DFT results

| compound | symmetry | system | method | remark | result | measured |
|---|---|---|---|---|---|---|
| TaNbAl6 | P4/mmm | constrained to the TaNbW6 lattice | HISS | - | lowest zone-centre optic mode frequency (negative when imaginary) -188.6 1/cm | - |
| Ti3N | P6322 | - | BEEF-vdW | - | average volume per atom 13.9 A^3/atom | - |
| InGeS3 | C2/m | - | rVV10 | - | average volume per atom 23.5 A^3/atom | - |
| InGaAs2O8 | Immm | - | hybrid DFT (HSE06) | - | crystal density 6.240 g/cc; average distance from each atom to its closest neighbor 1.852 Å; lattice constant a 5.872 Å; lattice parameter b 6.231 Å; c-axis lattice parameter 6.727 Å; mean bond length at the Ga site for 6-fold coordination 2.003 Å | - |
| Ba2SrY | Cmmm | - | hybrid DFT (HSE06) | - | calculated electronic band gap 0.00 eV | - |
| wurtzite BeO | - | biaxial ε∥ = -1%, (10-10) plane | hybrid DFT (HSE06) | - | calculated lowest direct band-gap energy E_dir 9.734 eV | unstrained BeO (P63mc): band gap 10.6 eV |
| Ga2BiSbO8 | Immm | - | TASK | - | me* 0.21 m_0 | - |
| ScAlN2 | R-3m | under an applied pressure of 10 GPa | DFT-PBEsol | - | calculated electronic band gap 0.60 eV | - |
| Ga4As3P | P-43m | - | DFT-PBEsol | - | ω_max(Γ) of the simulation cell 337.0 1/cm; ΔE_mix vs. F-43m GaP and F-43m GaAs 5.759 meV atom⁻¹ | - |
| LiTi2C | Cm | - | GAM | - | calculated electronic band gap 0.00 eV | - |
| TiTa2N | P4/nmm | on the lattice of TiV2N | DFT-PBEsol | - | basal-plane resistivity due to electron-phonon scattering at 300 K 12.15 μΩ cm; phonon resistivity ρph parallel to c at T = 300 K 34.24 μΩ cm; electron-phonon coupling parameter 0.488; electronic mean free path ℓ at 300 K 6.570 nm | - |
| Ta2Nb3CN4 | P-6m2 | - | DFT-PBEsol | - | enthalpy of formation -1.14 eV per atom | - |
| W2SiP | P4mm | - | DFT (r2SCAN) | without LO-TO splitting | ω_max(Γ) 378 1/cm | - |
| Y3InO | Pm-3m | constrained to the Y3AlO lattice | HSE12s | - | calculated electronic band gap 0.00 eV | - |
| Cd4HgTe5 | R3m | under +4.5% shear between [11-20] and [0001] | AM05 | doubtful: the gap is so narrow that the bands may be crossed or inverted | calculated electronic band gap 0.14 eV | unstrained Cd4HgTe5 (alloy, F-43m): band gap 1.05 eV (300 K, optical transmission) |
| AuGaSe2 | I-42d | - | mBJ | doubtful: the gap is so narrow that the bands may be inverted | mh* (harmonic average over directions) 0.128 m_0 | - |
| GeF4 | I-43m | under an applied pressure of 6 GPa | PBEsol+D3 | without LO-TO splitting | ω_max(Γ) 777 1/cm | - |
| YSi2Ge2 | P-3m1 | - | vdW-DF2 | - | average volume per atom 22.8 A^3/atom | - |
| CaAgMgSi2 | I-4m2 | - | TPSS | - | enthalpy of formation -0.34 eV per atom | - |
| Ag2ZnSnS4 | Pc | +0.75% biaxial strain in the (001) plane | N12 | - | E_strain 0.538 meV atom⁻¹; mean in-plane stress (negative in compression) 0.667 GPa | - |
| Pb2Sb2O7 | C2/m | - | DFT-PBEsol | doubtful | mh* (harmonic average over directions) 2.437 m_0 | - |
| Mg2SiGeBi4 | I-4 | - | PET-OMat-S (machine-learned potential) | - | average volume per atom 35.2 A^3/atom | - |
| HfSnS2Se2 | Cm | -3% uniaxial deformation along [001] | r2SCAN+D3(BJ)-ATM | - | E_strain 6.906 meV atom⁻¹; longitudinal stress in uniaxial tension (+) or compression (−) -2.989 GPa | - |
| NiAg3 | Pmmm | - | DFT (r2SCAN) | - | enthalpy of formation 0.20 eV per atom | - |